DFT results

Within r2SCAN+rVV10, rucklidgeite (PbBi2Te4) (R-3m) (no spin) is found to have a B0 of 33 GPa. Experiment gives PbBi2Te4 (R-3m) a bulk modulus of 41.5 GPa (powder, synchrotron X-ray diffraction in a diamond anvil cell). Within DFT-r2SCAN, Cu7Si (Fm-3m) is found to have a shear modulus of 56 GPa and an elastic modulus (E) of 151 GPa.